We ran PET-OMat-S (machine-learned potential) on ordered Ga0.6Al0.4As in #160 and found that its volume is 23.7 Å³ per atom.

We ran GGA-PBEsol on 15R-SiC ((11-20) biaxial strain, ε = +1.6%) and found that its volume is 10.6 Å³ per atom. In experiments on unstrained SiC (P3m1), the volume is 10.35 Å³/atom (diffraction).

We ran r2SCAN+rVV10 on MgZnPbSnS4 in #10 (+1.2% [010] uniaxial strain) and found that its volume is 21.0 Å³ per atom.

When BaPdCdGa in #160 is calculated with GGA-PBEsol, the volume is 25.5 Å³ per atom.

We ran MS2 on half-Heusler HfRhBi and found that its volume is 21.3 Å³ per atom.

When Ca2MgTeO6 in #12 is calculated with SevenNet-0+D3(BJ) (machine-learned potential), the volume is 11.8 Å³ per atom.

When Fe2Al3 in P-3m1 is calculated with HSE06 hybrid DFT (remark: not the ground state), the volume is 15.2 Å³ per atom.

When CdZn5Se2Te4 in #156 is calculated with PET-OMAD-S (machine-learned potential), the volume is 27.1 Å³ per atom.